DFT results

SevenNet-0 (machine-learned potential) run on monoclinic TiSiN₂O in Cc, no. 9, uniaxial strain ε = -1% along [001] finished: lowest zone-center optical phonon frequency (negative if imaginary) = 137.2 1/cm
HSE06@PBE run on tetragonal BaPbSn₂O₆ in P4/mmm, no. 123, +3.6% shear, axes [100] and [001] finished: calculated E_g (direct) = 3.558 eV
PET-OMat-S (machine-learned potential) run on orthorhombic VTiO₄ in Cmmm, no. 65, with the lattice vectors of GeTiO₄ (remark: without LO-TO splitting) finished: highest-frequency Γ mode without LO–TO splitting = 787 1/cm
PET-OMAD-S (machine-learned potential) run on tetragonal LiCuIn₂Se₄ in I-4, no. 82, biaxial ε_∥ = -3.6%, (001) plane finished: lowest zone-center optical phonon frequency (negative if imaginary) = 51.50 1/cm
WC run on monoclinic GePb₃C₆ in Cm, no. 8 finished: calculated band gap E_g = 0.00 eV
GLLB-SC run on In2Ga2SSe3, sheet, +0.75% biaxial strain in its plane finished: electron band mass = 0.23 m0
RPBE run on trigonal Ta₂WC₃ in P-3m1, no. 164 (remark: doubtful: it includes the strain energy of another functional's geometry) finished: enthalpy of formation = -0.37 eV atom⁻¹
DFT (LDA) run on cubic SnSi₃C₄ in P-43m, no. 215, uniaxial [111] strain of +1.6%, laterally clamped finished: average nearest-neighbor distance ⟨d_NN⟩ = 1.931 Å, shortest Sn–neighbor distance in the first coordination shell = 2.097 Å, longest center-to-vertex distance in the Sn coordination polyhedron = 2.107 Å
MACE-MPA-0 (machine-learned potential) run on rhombohedral ZnCdSn₂O₆ in R3, no. 146 finished: lowest zone-center optical phonon frequency (negative if imaginary) = 101.1 1/cm
DFT (LDA) run on orthorhombic Al₄P₃As in Amm2, no. 38, +2% (001) biaxial strain, out-of-plane dimension fixed finished: m_h* (harmonic average over directions) = 0.277 m0
DFT (r2SCAN) run on cubic Laves phase TiCo₂ finished: average DOS within approximately ±0.2 eV of the Fermi level = 1.295 states/eV per atom
DFT (PBEsol) run on tetragonal Li₄NH in I4₁/a, no. 88, biaxial ε_∥ = +2%, (100) plane finished: lowest zone-center optical phonon frequency (negative if imaginary) = 171.6 1/cm, mean high-frequency relative permittivity = 5.377, n_∞ (orientational average) = 2.319
DFT (PBEsol) run on 8H-SiC in P63mc, started as P63mc (form 1) finished: enthalpy of formation = -0.27 eV atom⁻¹; vs experimental value: SiC (phase not stated): formation enthalpy -65.3 kJ/mol (298 K)
MACE-MPA-0 (machine-learned potential) run on SnTi2N2O in I4mm (remark: without LO-TO splitting) finished: highest-frequency Γ mode without LO–TO splitting = 608 1/cm
revPBE run on orthorhombic PtPdSi₂ in Pmn2₁, no. 31, uniaxial strain ε = -1.2% along [100] finished: average DOS within approximately ±0.2 eV of the Fermi level = 0.256 states/eV per atom, elastic strain energy = 0.888 meV atom⁻¹, stress along the uniaxial loading direction (positive for tension) = -1.367 GPa
PET-OMAD-S (machine-learned potential) run on tetragonal GaBN₂ in P-4m2, no. 115 finished: modulus of rigidity (Hill average) = 168.9 GPa, polycrystalline Young's modulus (Hill) = 415.6 GPa, C11 = 507.5 GPa, C12 = 69.04 GPa, C13 = 169.3 GPa, C33 = 492.3 GPa
DFT (LDA) run on tetragonal Sr₂HfTiO₆ in P4/mmm, no. 123, at p = 4 GPa finished: electron band mass = 0.57 m0
DFT (PBEsol) run on 2H-LiNbS₂ in P6₃/mmc, no. 194, uniaxial strain ε = -2.4% along [11-20] finished: lowest zone-center optical phonon frequency (negative if imaginary) = 61.26 1/cm
DFT (PBE) run on orthorhombic Sn₂GeSiO₈ in Pmmm, no. 47, uniaxial strain ε = +1.6% along [100] finished: volume = 10.9 Å³/atom
DFT (r2SCAN) run on Heusler MnCo2Sb in Fm-3m finished: largest local magnetic moment (spin contribution) = 3.638 μB, Poisson's ratio (Voigt–Reuss–Hill average) = 0.290, v_L (polycrystal) = 5.718 km s⁻¹, speed of sound (shear waves, polycrystal) = 3.110 km s⁻¹, Debye temperature from elastic wave velocities = 435.6 K
HSEsol run on rhombohedral NaICl₂ in R-3m, no. 166 finished: calculated band gap E_g = 3.16 eV
DFT (PBE) run on Ba3SrO4 in Pm-3m finished: m_h* (harmonic average over directions) = 0.977 m0
DFT (PBEsol) run on cubic Ag₂InScF₆ in Fm-3m, no. 225 (remark: doubtful: the gap is so narrow that the bands may be inverted) finished: electron band mass = 0.19 m0
PET-OMat-S (machine-learned potential) run on hexagonal Pd₂Si in P6₃/mmc, no. 194, at p = 6 GPa finished: volume = 13.9 Å³/atom; vs experimental value: Pd2Si (P-62m) at ambient pressure: volume 13.94 Å³/atom (diffraction)
DFT (PBE) run on orthorhombic In₂AlAsSb₂ in Imm2, no. 44, biaxial ε_∥ = -1.5%, (001) plane finished: cell parameter a = 4.404 Å, cell length b = 4.444 Å, length of lattice vector c = 19.24 Å, density ρ = 5.071 g cm⁻³, average nearest-neighbor distance ⟨d_NN⟩ = 2.691 Å, shortest As–neighbor distance in the first coordination shell = 2.560 Å
DFT (r2SCAN) run on ellisite (Tl₃AsS₃) in R3m, no. 160 finished: m_h* (harmonic average over directions) = 0.888 m0
DFT (PBE) run on cubic Mg₃ZnO₄ in Pm-3m, no. 221 finished: calculated E_g (direct) = 3.181 eV
DFT (PBEsol) run on orthorhombic ZrNbN₂ in Pmma, no. 51 finished: volume = 11.1 Å³/atom
DFT (PBEsol) run on tetragonal Co₃Pt₂Cu₃ in P-4m2, no. 115, uniaxial strain ε = +0.75% along [001] finished: cell parameter a = 3.631 Å, length of lattice vector c = 7.327 Å, density ρ = 13.02 g cm⁻³, average nearest-neighbor distance ⟨d_NN⟩ = 2.557 Å, shortest Pt–neighbor distance in the first coordination shell = 2.547 Å, longest center-to-vertex distance in the Pt coordination polyhedron = 2.612 Å
GW (G0W0@PBE) run on TiAsCl in P3m1, +1% biaxial strain in the (0001) plane finished: calculated band gap E_g = 0.97 eV
DFT (PBE) run on α-MnTe, biaxial ε_∥ = +0.8%, (0001) plane (remark: doubtful) finished: average DOS within approximately ±0.2 eV of the Fermi level = 0.135 states/eV per atom
DFT (r2SCAN) run on beta′-AgZn finished: average DOS within approximately ±0.2 eV of the Fermi level = 0.235 states/eV per atom, Fermi velocity averaged over the Fermi surface = 15.22 10⁵ m/s